compound; space group; method; volume [Å³/atom]; measured
sodium bismuth copper oxide (Na2BiCu4O8); #139; DFT-r2SCAN; 13.7; -
copper manganese tantalum oxide (Cu2Mn4Ta4O15); #167; r2SCAN+U; 12.0; -
magnesium zinc oxide (Mg5Zn2O7); #36; DFT-HSE06; 11.8; -
lanthanum copper oxide (LaCuO3); #167; DFT-r2SCAN; 11.5; volume = 11.54 Å³/atom (diffraction)